Calculations on KMgSb (P4/nmm) with Boltzmann equation in r2SCAN yield a fraction of the phonon thermal conductivity carried by interband tunneling at 300 K (r2SCAN BTE) of 2.16 %, a κL,max/κL,min at 300 K (r2SCAN, BTE) of 3.15, a κ_lat along the lowest-conductivity axis (T = 300 K, BTE, r²SCAN) of 1.54 W m-1 K-1, an average frequency-normalised phonon broadening at 300 K at the r2SCAN level of 1.4 % and an isotropic average of the lattice thermal conductivity tensor at 300 K (Boltzmann transport, r2SCAN meta-GGA) of 3.75 W m-1 K-1.
Calculations on monoclinic Ca2Pd2Cd (010) (C2/c) with r2SCAN yield a workfunction of 3.17 eV.
With r2SCAN, we obtain for trigonal Sr2(CN2)F2 (01-13) (P-3m1) a surface energy per unit area of 0.55 J m-2.
Calculations on chalcopyrite CuGaS2 with HSE06+D3 yield a computed energy gap of 2.34 eV. As measured, it has a band gap of 2.4 eV (chalcopyrite, 300 K).
With r2SCAN+rVV10, we obtain for rhombohedral Nb8Fe (R-3) (wavelength: 633, thickness: 10) an average 400–700 nm optical absorption per particle volume for a small spherical nanoparticle in water of 12.3 μm² per μm³, an average 700–1350 nm optical absorption per particle volume for a small spherical nanoparticle in water of 3.2 μm² per μm³ and an average interband ε2 from 800 to 2500 nm of 60.6.
Calculations on monoclinic Sc2GeTe4 (C2/m) (temperature: 300) with HSE06 yield a component of the lattice thermal conductivity tensor along c at 300 K (DFT-HSE06, BTE) of 0.84 W m-1 K-1.
With r2SCAN, we obtain for orthorhombic DyTiSbO6 (Pna21) (window: 700 1400) a frequency of the most intense Raman mode in the 700–1400 cm⁻¹ range of 833 1/cm, a dS/dΩ of the strongest Raman line within 700–1400 cm⁻¹ of 6.4 10⁻⁹ per cm and steradian, a Raman efficiency summed over all non-longitudinal modes between 700 and 1400 cm⁻¹ of 11.2 10⁻⁹ per cm and steradian, an area of the dominant Raman band in the 700–1400 cm⁻¹ window normalised to the whole-spectrum area of 1 % and a maximum phonon frequency ω_max at the Gamma point (no NAC) of 833 1/cm.
With the Boltzmann equation for a metal (on r2SCAN's electron-phonon coupling, with PBEsol's spin-orbit correction), we obtain for orthorhombic SrLa3Te4 (Cmmm) an electronic mean free path ℓ at T = 300 K from r²SCAN, with any spin–orbit coupling correction included of 5.3 nm, an electron-phonon resistivity ρe-ph at T = 300 K of 39.91 μΩ-cm, a r2SCAN resistivity of a square wire of width 8 nm at 300 K, including any spin-orbit correction of 54.5 μΩ-cm, a Drude relaxation time at 300 K (r2SCAN, with any spin-orbit correction) of 8.7 fs, a resistivity anisotropy ρ_max/ρ_min (r2SCAN, with any spin-orbit correction) of 1.26 and a phonon-limited resistivity at 300 K along the most conductive direction (r2SCAN, with any spin-orbit correction) of 34.84 μΩ-cm.
Calculations on tetragonal BaCu2As2 (I4/mmm) with r2SCAN yield a resistivity ρ at 300 K of 50.1 μΩ-cm.
Calculations on monoclinic BiSb3S6 (10-3) (P21/m) with r2SCAN+rVV10 yield a surface energy per unit area of 0.33 J m-2.
With r2SCAN, we obtain for tetragonal Fe4Ni5 (107) (I4/mmm) a workfunction of 4.76 eV.
Calculations on wurtzite MgSe with G0W0 with spin-orbit coupling yield a computed energy gap of 4.47 eV. Experiment gives MgSe (zinc blende, F-43m) a band gap of 4.05 eV (300 K).
With r2SCAN+rVV10, we obtain for monoclinic AgGaSeS (Cc) a B0 of 60 GPa.
Calculations on MgVO3 (Cmcm) with r2SCAN+U yield a ΔHf of -2.75 eV atom⁻¹.
With r2SCAN+rVV10, we obtain for zincblende AlSb a r2SCAN phonon thermal conductivity in the a direction at 300 K from Boltzmann transport theory of 56.30 W m-1 K-1, a κph(300 K) parallel to b from the Peierls–Boltzmann equation at the r²SCAN level of 56.30 W m-1 K-1, a c-axis lattice thermal conductivity at 300 K from the Boltzmann transport equation with r2SCAN of 56.30 W m-1 K-1, a Λ50 at 300 K (phonon BTE, r2SCAN) of 322.8 nm, an isotope-pure κph at T = 300 K, averaged over directions (BTE, r2SCAN) of 58.70 W m-1 K-1 and a four-phonon contribution to the total scattering rate of heat-carrying phonons at 300 K (dispersion-corrected r2SCAN) of 21.2 %. In experiments on it, the thermal conductivity is 60 W/(m K) (298 K, undoped) and the thermal conductivity is 57 W/(m K) (zincblende, 298 K).
Calculations on InAsTe3 (R3m) with DD-r2SCANH with spin-orbit coupling yield a DD-r2SCANH minimum direct gap minus fundamental gap of 0.31 eV.
With r2SCAN, we obtain for La2Sc2Ga2O (I4/mmm) a shear modulus G of 45 GPa and a Young's modulus E of 109 GPa.
Calculations on triclinic Fe21O23 (P1) with r2SCAN+U yield a ρ of 5.56 g/cm3 and an energy relative to competing phases of 42 meV/atom.
Calculations on ZrMnPt6 (P4/mmm) with r2SCAN yield a computed energy gap of 0.00 eV.
Calculations on tetragonal La4Cu2O (114) (I4/mmm) with r2SCAN yield a surface energy per unit area of 0.88 J m-2.
With r2SCAN+rVV10, we obtain for rhombohedral Ag4Sn3Se8 (R-3m) a B0 of 61 GPa.
With phonons alone in r2SCAN, at 300 K, we obtain for trigonal Sc2MgZn3 (P-3m1) an electron MFP at 300 K from r²SCAN of 5.7 nm.
Calculations on tetragonal PaPd12In3 (P4/mmm) with the Boltzmann equation for a metal (r2SCAN, scaled by Ziman's formula, with PBEsol's spin-orbit correction) yield an electrical resistivity due to phonon scattering at 77 K in the Ziman approximation, using r2SCAN with any correction for spin-orbit interaction of 3.28 μΩ-cm.
Calculations on Ag2InAlTe4 (I-4) with rev-vdW-DF2 yield a ΔHf of -0.26 eV atom⁻¹.
With r2SCAN, we obtain for rhombohedral Sc8TiN6 (0001) (R-3) a workfunction of 4.53 eV.
Calculations on chalcopyrite CuGaTe2 (I-42d) with Boltzmann equation in r2SCAN+rVV10 yield a fraction of the phonon thermal conductivity carried by interband tunneling at 300 K (r2SCAN BTE) of 1.23 %, a κL,max/κL,min at 300 K (r2SCAN, BTE) of 1.00, a κ_lat along the lowest-conductivity axis (T = 300 K, BTE, r²SCAN) of 13.17 W m-1 K-1, a r2SCAN Boltzmann-equation mean phonon linewidth relative to frequency at 300 K of 1.00 % and an isotropic average of the lattice thermal conductivity tensor at 300 K (Boltzmann transport, r2SCAN meta-GGA) of 13.20 W m-1 K-1. In the lab, it shows a thermal conductivity of 6.7 W/(m K) (300 K, less the electrons' part, lattice part).
With r2SCAN+rVV10, we obtain for the (123) surface of Ag2HgSnTe4 (I-4) a surface energy per unit area of 0.42 J m-2.
With r2SCAN, we obtain for cubic ScIr3B (100) (Pm-3m) a surface energy per unit area of 2.16 J m-2.
With HSE06, we obtain for tetragonal Al2MoO6 (P42/mnm) a BTE-calculated κ_latt in the direction of easiest heat flow at 300 K (DFT-HSE06) of 10.40 W m-1 K-1.
Calculations on BiScS3 (R3c) with r2SCAN+rVV10 yield a shear modulus G of 27 GPa and a Young's modulus E of 71 GPa.
With HSE06, we obtain for orthorhombic CaGeO3 (Pbca) a computed energy gap of 5.10 eV.
With G0W0 from r2SCAN, we obtain for hexagonal Ti3Si (P63/mmc) a G0W0 quasiparticle lifetime of electrons 2 eV above the Fermi level of 3.4 fs, a hot-electron inelastic mean free path at 2 eV calculated with G0W0 of 0.8 nm, a hot-electron inelastic mean free path at 5 eV calculated with G0W0 of 0.3 nm, a G0W0 hole lifetime at 2 eV of 3.2 fs and a G0W0 hole inelastic mean free path at 2 eV of 0.8 nm.